Calculated properties

r2SCAN+rVV10 run on PtSeS (space group P2/m) finished: volume = 21 Å³/atom
DFT (LDA) run on SnGeSi8 (space group Cm) finished: volume = 21 Å³/atom
DFT-PBEsol run on rhombohedral Ba-Pd-In-Al compound BaPdInAl (space group R3m) finished: volume = 26 Å³/atom
DFT-PBEsol run on monoclinic Ca-Mg-Pd compound Ca2MgPd2 (space group C2/m) finished: volume = 22 Å³/atom
r2SCAN+SOC run on AgIn2S3I (space group Cm) finished: volume = 28 Å³/atom
DFT-PBEsol run on cubic Mg-Zr-Ru-Rh compound MgZrRuRh (space group F-43m) finished: volume = 16 Å³/atom
hybrid DFT (HSE06) run on rhombohedral LaPd2Sb (lanthanum palladium antimonide) (space group R-3m) finished: volume = 22 Å³/atom
PBE0 run on hexagonal NaIrTe2 (sodium iridium telluride) (space group P63/mmc), under biaxial strain of -1.5% in the (0001) plane finished: volume = 26 Å³/atom
r2SCAN+rVV10 run on Ba2LuO3Cl (space group P4/nmm) finished: volume = 20 Å³/atom
PET-MAD-S 1.6 (machine-learned potential) run on tetragonal Al-Nb compound AlNb4 (space group I4/m) finished: volume = 18 Å³/atom
MACE-MPA-0+D3(BJ) (machine-learned potential) run on monoclinic Al2Se2S (space group Cm) finished: volume = 21 Å³/atom
rVV10 run on orthorhombic aluminum oxide chloride (AlOCl) (space group Pmmn) finished: volume = 15 Å³/atom; vs measured: volume = 16.71 Å³/atom (diffraction)
DFT (r2SCAN) run on rhombohedral ordered Sn0.6Si0.3Ge0.1 (space group R3m), at 4.5 GPa finished: volume = 27 Å³/atom
PET-OMat-S (machine-learned potential) run on CrCuTe4 (space group P2/m) finished: volume = 27 Å³/atom
r2SCAN+SOC run on MgMo2O4 (space group Fd-3m), at 6 GPa finished: volume = 11 Å³/atom
HSEsol+SOC run on rhombohedral HfZrCSe (space group R3m) finished: volume = 16 Å³/atom